{"compound": "TaV2Pd2", "space_group": "No. 69", "method": "rev-vdW-DF2", "D(E) averaged from about 0.4 eV below to about 0.4 eV above E_F [states/eV per atom]": 0.988}
{"compound": "full-Heusler ZrNi2Ga", "method": "r²SCAN", "ρ_calc [g/cm³]": 8.296, "average distance from each atom to its closest neighbor [Å]": 2.625, "cell length a [Å]": 6.063, "avg. NN distance at the Ni site (8 neighbors) [Å]": 2.625, "experimental value": "a = 6.098 Å (cubic L2_1 Heusler, powder X-ray diffraction)"}
{"compound": "AgCuZnPbSe4", "space_group": "No. 82", "method": "PET-OMat-S (machine-learned potential)", "bulk modulus K [GPa]": 48}
{"compound": "Sc3Cu2Zn", "space_group": "P4/mmm", "method": "HSE06", "formation energy from the elements [eV atom⁻¹]": -0.32}
{"compound": "WS3 (tungsten trisulfide)", "space_group": "No. 191", "method": "r2SCAN+SOC", "average volume per atom [Å^3/atom]": 27.6}
{"compound": "IrIn2", "space_group": "C2/m", "system": "+4.5% biaxial strain in the (001) plane", "method": "HSE06", "D(E) averaged from about 0.2 eV below to about 0.2 eV above E_F [states/eV per atom]": 0.381, "strain energy [meV atom⁻¹]": 30.49, "direction-averaged in-plane stress σ_ip (positive for tension) [GPa]": 4.260}
{"compound": "Ruddlesden-Popper Sr2TiO4", "space_group": "I4/mmm", "method": "DD-r2SCANH", "calculated bandgap [eV]": 4.30, "experimental value": "band gap = 3.5 eV (powder, UV-Vis against BaSO4)"}
{"compound": "PbSnSSe", "space_group": "No. 160", "system": "(0001)-plane biaxial strain: +2.4%", "method": "PET-OMat-S (machine-learned potential)", "lowest optical-branch frequency at the BZ center (negative for an imaginary mode) [cm⁻¹]": -52.96}